Computed values

Calculations on Co2 Pd1 Sn4 (space group P-1, triclinic) with MACE-MPA-0 (machine-learned potential) yield a mean atomic volume of 18.9 Å3/atom. Calculations on ordered In<sub>0.5</sub>Ga<sub>0.5</sub>S (space group P2<sub>1</sub>/m, monoclinic) with PET-OMat-S (machine-learned potential) yield a mean atomic volume of 29.5 Å3/atom. Calculations on Ba1 Pt3 (space group R-3m, rhombohedral) with PET-OMat-S (machine-learned potential) yield a mean atomic volume of 25.3 Å3/atom. Calculations on Ag1 Ga1 S2 Se2 Zn2 (space group Cm, monoclinic) with SevenNet-0 (machine-learned potential) yield a mean atomic volume of 23.0 Å3/atom. Calculations on C1 Te2 Y4 (space group C2/m, monoclinic) with r2SCAN yield a mean atomic volume of 25.1 Å3/atom. Calculations on In1 S1 Sc2 (space group R3m, rhombohedral) with PBEsol yield a mean atomic volume of 20.3 Å3/atom. Calculations on Ag1 Mg1 Sc4 Zn2 (space group R-3m, rhombohedral) with PBEsol yield a mean atomic volume of 19.3 Å3/atom. Calculations on KInTe2 (space group I4/mcm) with r2SCAN yield a mean atomic volume of 35.2 Å3/atom. As measured, KInTe2 (I4/mcm) has a volume of 33.53 Å³/atom (diffraction).